Computed values

Within r2SCAN meta-GGA, Bi2Hg3S2Cl8 (space group C2/m) is found to have a formation energy of -0.88 eV/atom.
Rh₂TiSn intermetallic (space group #139) was studied in vdW-DF3-opt2, where its formation energy equals -0.73 eV/atom.
Rh2O3 (space group R-3c) was studied in r2SCAN0, where its formation energy equals -1.08 eV/atom. When Rh2O3 (phase not stated) is measured, the formation enthalpy is -91.5 kcal/mol (298 K).
Within vdW-DF-cx, the strontium tin selenide SrSn₂Se₄ (space group #43) (remark: it relaxed far from the starting structure) is found to have a formation energy of -0.83 eV/atom.
Within optB86b-vdW, lorandite (TlAsS₂) is found to have a formation energy of -0.29 eV/atom.
pyrite-type OsS₂ was studied in MS2, where its formation energy equals -0.30 eV/atom. Experiment gives it a formation enthalpy of -146.9 kJ/mol, or -0.5075 eV/atom (298 K).
the barium holmium zinc oxide BaHo₂ZnO₅ (space group #62) was studied in r2SCAN+D4, where its formation energy equals -3.26 eV/atom.
the lanthanum zirconium sulfide La₂ZrS₅ (space group #62) was studied in r2SCAN0, where its formation energy equals -2.43 eV/atom.
Within PBE0, L21 Co₂FeGa is found to have a formation energy of -0.26 eV/atom. As measured, it has a formation enthalpy of -103.2 kJ/mol (powder, 298 K, high-temperature direct synthesis calorimetry).
1T-NiTe2 (space group P-3m1) was studied in OFR2, where its formation energy equals -0.26 eV/atom. As measured, it has a formation enthalpy of -21 kcal/mol (298 K).
Within r2SCAN meta-GGA, AlVTe₂O₈ (space group #14) is found to have a formation energy of -1.97 eV/atom.
La3Ni (space group Pnma) was studied in DFT (PBE), where its formation energy equals -0.19 eV/atom. In experiments on it, the formation enthalpy is -52.1 kJ/mol.
Within HSEsol, the magnesium indium sulfide MgIn₂S₄ (space group #74) is found to have a formation energy of -0.98 eV/atom.
Within BLYP, B20 PtAl (space group #198) is found to have a formation energy of -1.07 eV/atom. In experiments on PtAl (P213), the formation enthalpy is -199.9 kJ/mol, or -1.036 eV/atom (quoted from the de Boer and Pretorius compilations).
α-ThC₂ was studied in r2SCAN+D4, where its formation energy equals -0.40 eV/atom. Measurements on ThC2 (C2/c) find a formation enthalpy of -122.2 kJ/mol (monoclinic, 298 K).
the cerium copper silicide CeCu₂Si₂ (space group #139) was studied in r2SCAN+D3, where its formation energy equals -0.61 eV/atom.